{"compound": "cesium vanadium oxide Cs4V2O7", "space_group": "C2/m", "method": "HSE06", "calculated least direct gap [eV]": 5.16}
{"compound": "rubidium tungsten bromide Rb2WBr6", "space_group": "P4/mnc", "measured": "Rb2WBr6 (Fm-3m): volume = 32.06 Å³/atom (diffraction)", "method": "r2SCAN+U+rVV10", "volume [Å³ per atom]": 32.0}